Simulation summary

HSE06+D3(BJ) predicts that TaSn<sub>2</sub>S<sub>3</sub>Se<sub>3</sub> (No. 8) (remark: doubtful: it includes the strain energy of another functional's geometry) has an energy of formation of -0.63 eV/atom. r2SCAN+D3(BJ) predicts that N substituting for O (site 1 of 4) in Ba4Ru3O10 (Cmce) (1 in 20) has a density of states within about 0.4 eV of the Fermi level of 0.327 states/eV per atom, a spin polarisation near the Fermi level of -47.88 %, a net spin moment of the cell of 4.998 μB and a largest spin moment on one atom of 0.828 μB. r2SCAN+D3(BJ) gives neutral interstitial In (In<sub>i</sub>) in In<sub>3</sub>GaPSb<sub>3</sub> (No. 1) (32-atom supercell, referenced to the pure elements) (remark: doubtful) a defect formation energy of 2.08 eV. DFT (r2SCAN) predicts that the Ga<sub>5</sub>NP<sub>3</sub>As(11-20) surface (No. 160) (5.6 Å slab) has a surface energy of 0.75 J/m2. DFT (PBEsol) gives FePd<sub>3</sub>Pt (No. 8) a net moment of 0.88 μB/atom. DFT (PBEsol) gives Nb<sub>2</sub>SbO<sub>7</sub>F (No. 65) a mean electron mass of 0.32 m_e. DFT (PBEsol) gives the (010) surface of Si2CGe (C2/m) (8.8 Å film) a surface energy of 1.00 J/m2. DFT (PBEsol) gives neutral S on the W site (SW) in WSnS<sub>4</sub> (No. 164) (48-atom supercell) a net spin moment of the cell of 0.000 μB and a largest spin moment on one atom of 0.000 μB. hybrid DFT (HSE06) gives a slab model of the (100) surface of Pd<sub>2</sub>Au<sub>6</sub>Al (~14 Å thick, indexed on the ordered crystal's axes) a calculated band gap of 0.00 eV. DFT (r2SCAN) predicts that the LaPd<sub>5</sub>Al<sub>2</sub>(100) surface (No. 139) (10.4 Å slab) has a mean distance to the nearest neighbour of 2.619 Å, a distance between the film's outermost nuclei of 8.667 Å and a shortest distance between two atoms of 2.466 Å. DFT (r2SCAN) predicts that HfZr<sub>2</sub>Fe<sub>4</sub>Co<sub>5</sub> (No. 1) has an energy of formation of -0.19 eV/atom. hybrid DFT (HSE06) gives a 2D sheet of NiSe<sub>2</sub> a lattice constant a of 3.475 Å and a height between the outermost atoms of 2.496 Å. DFT (PBEsol) gives Bi at the Be position (BiBe) in zinc-blende BeS (3.7% Bi-doped) (remark: doubtful: the moment doesn't fit the electron count, so bands are partly filled on this k-mesh) a net spin moment of the cell of 0.548 μB and a largest spin moment on one atom of 0.058 μB. HSEsol predicts that a 2D sheet of CuP<sub>2</sub>BiSe<sub>6</sub> (No. 148) (layer number N = 1) has a calculated smallest direct gap of 2.517 eV. As measured, bulk CuP2BiSe6 (P-31c) has a band gap of 1.2 eV (powder, 295 K, diffuse reflectance). hybrid DFT (HSE06) gives a neutral Ti monovacancy (VTi) (8-fold site) in Ti<sub>2</sub>Ni<sub>2</sub>Cu<sub>2</sub>InAl (No. 115) (32-atom supercell) a density of states within about 0.4 eV of the Fermi level of 0.405 states/eV per atom. DFT (r2SCAN) gives Ti<sub>4</sub>TaFe<sub>5</sub> (No. 123) (remark: doubtful) a bulk modulus of 38 GPa. DFT (PBEsol) gives the FeIn<sub>2</sub>S<sub>4</sub>(101) surface (No. 121) (9.9 Å slab) a surface energy of 0.52 J/m2. PBEsol+U predicts that Cr at the Mn position (CrMn) in BaMnF<sub>4</sub> (No. 36) (1-in-4 replacement) (remark: not the ground state) has a net spin moment of the cell of 19 μB and a largest spin moment on one atom of 4.687 μB. HSE06+D3(BJ) gives Ti<sub>3</sub>Sn<sub>6</sub>S<sub>6</sub>PSe<sub>11</sub> (No. 8) a density of states within about 0.4 eV of the Fermi level of 0.318 states/eV per atom. r2SCAN+rVV10 predicts that Se at the As position (SeAs) in Cs<sub>2</sub>GeAs<sub>2</sub> (No. 72) (1-in-12 replacement) has a net spin moment of the cell of 1 μB and a largest spin moment on one atom of 0.180 μB. DFT (PBEsol) predicts that Sc<sub>3</sub>Cu<sub>4</sub>Ge<sub>4</sub> (No. 71) has a density of states within about 0.4 eV of the Fermi level of 0.264 states/eV per atom. rev-vdW-DF2 predicts that GeSSe (P21/c) has an energy of formation of -0.31 eV/atom. hybrid DFT (HSE06) predicts that Sc<sub>5</sub>Sb<sub>4</sub>Se (No. 87) has a volume of 24.2 Å³/atom. DFT (r2SCAN) predicts that neutral Pd on the Te site (PdTe) (site 2 of 2) in La<sub>4</sub>IrPdTe<sub>2</sub> (No. 10) (32-atom supercell, referenced to the pure elements) has a defect formation energy of 2.84 eV. hybrid DFT (HSE06) predicts that the MgTl<sub>2</sub>Cl<sub>4</sub>(001) surface (No. 12) (15.1 Å slab) has an ionization energy of 6.77 eV. PET-OMAD-S (machine-learned potential) gives Ca<sub>2</sub>ZnNAs (No. 123) an energy of formation of -0.87 eV/atom. SCAN+rVV10 gives the (10-10) surface of Mg3Ir2RhIn3 (P-62m) (6.6 Å film) a density of states within about 0.2 eV of the Fermi level of 0.405 states/eV per atom. HISS predicts that the Ti<sub>3</sub>GaC(100) surface (No. 127) (8.7 Å slab) has a calculated band gap of 0.00 eV. DFT (r2SCAN) gives the (001) surface of TiAl2 (I41/amd) (18.1 Å film) a surface energy of 1.72 J/m2. MACE-MPA-0 (machine-learned potential) predicts that Pb6S2Te3Se (Cm) has a volume of 31.8 Å³/atom. DFT (r2SCAN) gives Nb<sub>4</sub>W<sub>3</sub> (No. 166) a density of states within about 0.4 eV of the Fermi level of 0.837 states/eV per atom. DFT (PBEsol) predicts that YRhZn (No. 189) has a lowest optical phonon at the zone centre (negative if imaginary) of 89.73 cm⁻¹.